Compound  Symmetry  System  Functional  Remark  Result  measured
Ag₂ZrHf  P4mm, no. 99  (110) slab, 9.7 Å thick film  WC  -  work function 3.9 eV  -
GaCo₂Cr  P4/mmm, no. 123  -  HSE06  -  density of states within about 0.4 eV of the Fermi level 0.460 states/eV per atom  -
ScMgNO  P4/mmm, no. 123  substitutional Cd impurity at the Sc site, on 1 of 8 sublattice sites  MS-B86bl  -  substitution energy 6.5 eV  -
Rh₃NbTi₂  P4/mmm, no. 123  (110) slab, 4.1 Å thick film  HSEsol+SOC  -  density of states within about 0.2 eV of the Fermi level 0.795 states/eV per atom  -
PdTa2Te6  C2/m  sheet, 1 layer  r²SCAN+rVV10  -  formation energy -0.3 eV/atom  -
strontium tungstate  C2/c, no. 15  substitutional Co impurity at the W site, on 1 of 4 sublattice sites  PBEsol  -  computed gap between filled and empty levels 0.000 eV  -
VW8  I4/mmm  (100) surface, 4.7 Å film  HISS  -  computed band gap 0.0 eV  -
InAgRbCl₆  C2, no. 5  (100) slab, 13.8 Å thick film  MS0  doubtful: it includes the strain energy of another functional's geometry  surface energy 0.1 J/m2  -
stishovite (silicon dioxide)  P4₂/mnm, no. 136  (100) slab, 8.4 Å thick film  HSEsol  -  computed band gap 6.8 eV  bulk SiO2 (P42/mnm): optical gap = 8.75 eV (single crystal, 290 K, optical absorption threshold)
HfMn4P2  P42/mnm  (001) surface, 9.0 Å film  PBEsol  -  density of states within about 0.2 eV of the Fermi level 0.821 states/eV per atom  -
Pt₃Ni₂Co₂Mn  Cm, no. 8  -  PBEsol  -  volume 13 Å³/atom  -
GaIn₃As₂Sb₂  C2/m, no. 12  (100) slab, 6.7 Å thick film  r2SCAN  doubtful: it includes the strain energy of another functional's geometry  surface energy 0.7 J/m2  -
ScCeSb  I4/mmm, no. 139  -  MACE-MPA-0 (machine-learned potential)  -  volume 28 Å³/atom  -
Ir₂Ca₂GeSi  P4mm, no. 99  -  r2SCAN  -  lattice constant a 4.148 Å; lattice constant c 6.952 Å  -
GaPt₂YGe  P4/nmm, no. 129  (100) slab, 8.3 Å thick film  r2SCAN  -  surface energy 1.3 J/m2  -
HfSTe  P2/m  sheet, 1 layer  PBEsol  -  work function 5.1 eV  -
chalcopyrite copper gallium telluride  -  substitutional Mn impurity at the Ga site, on 1 of 10 sublattice sites  PBEsol  -  substitution energy 1.0 eV  -
Bi₂Au₃Na₂Rb  R3̄m, no. 166  neutral missing Na atom, 32-atom supercell, referenced to the pure elements  LAK  doubtful: it includes the strain energy of another functional's geometry  formation energy 0.9 eV  -
Al₄In₃P₂As₅  Cm, no. 8  -  PBEsol  -  volume 24 Å³/atom  -
Ru₉Sc₁₈Mg₂₅Ca₂  Cm, no. 8  two dopants in close proximity  PBEsol  -  density of states within about 0.4 eV of the Fermi level 0.487 states/eV per atom; interaction energy of the pair (negative for attraction) 0.339 eV  -
Al₂In₃N₃As₂  Cm, no. 8  neutral missing In atom (site 2 of 3), 30-atom supercell, referenced to the pure elements  GAM  doubtful: it includes the strain energy of another functional's geometry  formation energy 2.6 eV  -
Zn₃Cd₃SeTe₅  P3m1, no. 156  neutral Cd on the Te site (site 5 of 5), 36-atom simulation cell  HSE06@PBE  -  computed widest gap near the Fermi level 0.629 eV; computed gap between filled and empty levels 0.629 eV  -
SrMg2Pt  R3m  (11-20) surface, 11.5 Å film  HSE06  doubtful  density of states within about 0.2 eV of the Fermi level 0.395 states/eV per atom  -
GaIn₃P₄  I4̄2m, no. 121  neutral Ga on the In site (site 1 of 2), 32-atom simulation cell  r²SCAN+SOC  -  computed widest gap near the Fermi level 1.149 eV; computed gap between filled and empty levels 1.149 eV  In0.75Ga0.25P (P63mc): band gap = 1.6 eV (nanostructure, 10 K, photoluminescence assigned to band-to-band emission)
Ni₃Pt₂Fe₃Mn₂  P4mm, no. 99  -  r2SCAN  not the ground state  density of states within about 0.2 eV of the Fermi level 0.735 states/eV per atom; spin polarisation near the Fermi level -58.01 %; largest spin moment on one atom 4.071 μB  -
Ca5RhPd4  P4/mmm  -  r²SCAN+rVV10  -  density of states within about 0.2 eV of the Fermi level 0.354 states/eV per atom  -
PdAsS  P2₁3, no. 198  (001) slab, 11.8 Å thick film  sX-LDA  doubtful: this k-mesh is coarse for a metal  electron affinity 5.4 eV  -
SnPdS  P2₁3, no. 198  neutral missing Sn atom, 24-atom supercell, referenced to the pure elements  LDA  doubtful: it includes the strain energy of another functional's geometry  formation energy 3.3 eV  -
Pb3TiSn2O9  P3m1  In substituting for Pb (site 3 of 3), 1 in 6  vdW-DF-cx  doubtful: it includes the strain energy of another functional's geometry  substitution energy 1.2 eV  -
Ru2IrCuAl4  P4/mmm  neutral Ir vacancy, 32-atom cell  HSE06  -  density of states within about 0.4 eV of the Fermi level 0.197 states/eV per atom  -
AuY₆Se₅  C2/m, no. 12  (010) slab, 18.2 Å thick film  PBEsol  -  surface energy 1.0 J/m2  -
CoRuMgSi  F4̄3m, no. 216  (110) slab, 8.2 Å thick film  vdW-DF-cx  -  work function 4.0 eV  -